{"compound": "BaLa₂ZnO₅", "space_group": "I4/mcm", "method": "B3LYP", "theoretical Eg^dir [eV]": 5.36}
{"compound": "aluminate sodalite Ca₄Al₆WO₁₆", "space_group": "I4̄3m", "method": "r²SCAN+rVV10", "mean atomic volume [Å^3/atom]": 15, "measured": "volume = 14.85 Å³/atom (diffraction)"}
{"compound": "K₆Yb₃P₅S₂₀", "space_group": "C2/c", "method": "r²SCAN+D3", "magnetic moment [μB/atom]": 0.0}
{"compound": "CeRhIn₅", "space_group": "P4/mmm", "method": "revPBE", "enthalpy of formation [eV atom⁻¹]": -0.4}
{"compound": "Ta₄AlC₃ MAX phase", "method": "revPBE", "unit cell dimension a [Å]": 3.113, "c lattice constant [Å]": 24.767, "measured": "a = 3.112, c = 24.111 Å (293 K, diffraction)"}
{"compound": "Ca₂MgSi₂O₇", "space_group": "P4̄2₁m", "method": "SCAN", "B0 [GPa]": 98, "measured": "bulk modulus = 99 GPa (powder, synchrotron X-ray diffraction below about 1.7 GPa)"}
{"compound": "MnGeP₂", "space_group": "I4̄2d", "method": "HSEsol", "theoretical Eg^dir [eV]": 2.29}
{"compound": "GdRh2Si2", "space_group": "I4/mmm", "method": "r²SCAN+rVV10", "cohesive energy E_coh [eV atom⁻¹]": 6.29}
{"compound": "RbPb₂Br₅", "space_group": "I4/mcm", "method": "rev-vdW-DF2", "unit cell dimension a [Å]": 8.441, "c lattice constant [Å]": 14.389, "measured": "a = 8.43, c = 14.5 Å (K3_4)"}
{"compound": "spinel CdIn₂S₄", "method": "r²SCAN0", "unit cell dimension a [Å]": 10.858, "measured": "a = 10.819 Å (spinel)"}
{"compound": "BiO(IO₃)", "space_group": "Pca2₁", "method": "BEEF-vdW", "enthalpy of formation [eV atom⁻¹]": -0.8}
{"compound": "GdVO₄", "space_group": "I4₁/amd", "method": "r²SCAN+rVV10", "remark": "in its own antiferromagnetic order", "magnetic moment [μB/atom]": 0.0}
{"compound": "minium (Pb₃O₄)", "system": "geometry: r2SCAN", "method": "LC-ωPBE", "theoretical Eg^dir [eV]": 6.76}
{"compound": "wurtzite GaN", "space_group": "P63mc", "method": "BLYP", "B0 [GPa]": 156, "measured": "bulk modulus = 180 GPa"}
{"compound": "delta′-LiAl₃", "space_group": "Pm3̄m", "method": "HSE06", "B0 [GPa]": 68}
{"compound": "tetragonal WSi₂", "method": "vdW-DF3-opt2", "mean atomic volume [Å^3/atom]": 14, "measured": "volume = 13.48 Å³/atom (diffraction)"}
{"compound": "BaMn₂P₂", "space_group": "I4/mmm", "method": "PBE+D3", "second-order elastic constant C33 [GPa]": 124, "second-order elastic constant C44 [GPa]": 57.6, "second-order elastic constant C66 [GPa]": 88.5}
{"compound": "KI", "space_group": "Fm-3m", "method": "r²SCAN+rVV10", "highest zone-centre mode frequency (LO/TO splitting included) [1/cm]": 143, "longitudinal-optical (LO) phonon frequency at the Brillouin zone center [1/cm]": 143, "measured": "zone-centre LO phonon = 139 cm⁻¹ (rock-salt, single crystal, from assignment of second-order Raman spectra)"}
{"compound": "cubic CaTiO₃", "method": "r²SCAN", "unit cell dimension a [Å]": 3.856, "measured": "a = 3.81 Å (perovskite (E2_1), indexed as cubic perovskite type)"}
{"compound": "RbSb", "space_group": "P2₁2₁2₁", "system": "using the r2SCAN-rVV10 relaxed structure", "method": "an optimally tuned hybrid with spin-orbit coupling", "theoretical Eg^dir [eV]": 1.35, "measured": "band gap = 0.88 eV"}
{"compound": "tetragonal BiOBr", "space_group": "P4/nmm", "method": "r²SCAN", "remark": "the highest polar mode's", "zone-centre transverse optical phonon frequency [1/cm]": 476}
{"compound": "Ag₂VI₃O₁₁", "space_group": "Pbca", "method": "r²SCAN0", "theoretical Eg [eV]": 3.5}
{"compound": "HgCr₂Se₄", "space_group": "Fd3̄m", "method": "HSE06", "enthalpy of formation [eV atom⁻¹]": -0.7}
{"compound": "monoclinic KClO₃", "method": "optB86b-vdW", "unit cell dimension a [Å]": 4.658, "unit-cell parameter b [Å]": 5.565, "c lattice constant [Å]": 6.874, "β angle [degrees]": 108.18, "measured": "a = 4.657, b = 5.591, c = 7.099 Å (single crystal, single-crystal X-ray diffraction, on the paper's own axes)"}